1. Y2Te2S, atomically thin sheet, with the lattice vectors of Bi2Te2S: DFT (PBE) EA 4.90 eV
2. zinc-blende aluminum monophosphide, uniaxial strain ε = +2.4% along [110]: DFT-LDA cell volume per atom 20.3 Å³/atom
3. TaBiO4 [Cmcm]: rSCAN cell volume per atom 14.1 Å³/atom; vs lab value: TaBiO4 (Pnna): volume 13.72 Å³/atom (diffraction)
4. SnSi2O6 [C2, no. 5], (010) in-plane biaxial strain of +2.4%, no out-of-plane cell relaxation: rigid-ion Morse (force field) (remark: doubtful: it relaxed to a cell whose proportions differ from the given one's by over 8%) E(ε) − E(0) 3.962 meV/atom, mean biaxial stress (tension positive) 1.872 GPa